First-principles data

Crystal & Space group & Case & Theory & Result & expt. \\
\hline
Bi$_4$Hf$_2$Ta$_3$ & Cm & - & MS2 & density of states within about 0.2 eV of the Fermi level 0.615 states/eV per atom & - \\
CGa$_2$Hf$_2$ & R$\bar{3}$m & - & LDA & density of states within about 0.2 eV of the Fermi level 0.444 states/eV per atom & - \\
Mo$_5$Ti$_3$ & P4/mmm & -2.4% biaxial strain in the (110) plane & GGA-PBEsol & density of states within about 0.2 eV of the Fermi level 1.004 states/eV per atom; energy relative to the unstrained cell 15.35 meV/atom; mean in-plane stress, positive in tension -6.797 GPa & - \\
ZnPbSi4N2 & P-6m2 & - & r²SCAN+rVV10 & density of states within about 0.2 eV of the Fermi level 0.360 states/eV per atom & - \\
AuCd$_2$ & Immm & - & HSE & density of states within about 0.2 eV of the Fermi level 0.245 states/eV per atom; mean Fermi velocity 14.80 10⁵ m/s & - \\
BiCaIn$_2$ & P4/mmm & - & GGA-PBEsol & density of states within about 0.2 eV of the Fermi level 0.461 states/eV per atom; shear modulus (Hill average) 12.92 GPa; Young's modulus (Hill average) 35.06 GPa; elastic constant C11 57.06 GPa; elastic constant C12 39.79 GPa; elastic constant C13 30.81 GPa & - \\
Co$_2$Fe$_2$Mn$_3$ & R3m & -0.5% biaxial strain in the (0001) plane & BEEF-vdW & density of states within about 0.2 eV of the Fermi level 1.527 states/eV per atom & - \\
Au$_4$Cr & I4/m & - & GGA-PBEsol & density of states within about 0.2 eV of the Fermi level 0.532 states/eV per atom; largest spin moment on one atom 3.394 μB & ordered moment = 3.2 μB (Au4X structure, for Cr, literature magnetic measurement) \\
CdAuP & P63/mmc & - & TM & density of states within about 0.2 eV of the Fermi level 0.272 states/eV per atom & - \\
N$_2$PbTi$_4$Zn & P$\bar{6}$m2 & +1.6% biaxial strain in the (0001) plane & GGA-PBEsol & density of states within about 0.2 eV of the Fermi level 0.586 states/eV per atom; energy relative to the unstrained cell 5.814 meV/atom; mean in-plane stress, positive in tension 4.330 GPa & - \\
Zr2N2Te & P63/mmc & - & r²SCAN & density of states within about 0.2 eV of the Fermi level 0.092 states/eV per atom & - \\
manganese tetraboride & Immm & - & WC & density of states within about 0.2 eV of the Fermi level 0.152 states/eV per atom; spin polarisation near the Fermi level -16.03 %; largest spin moment on one atom 0.547 μB & - \\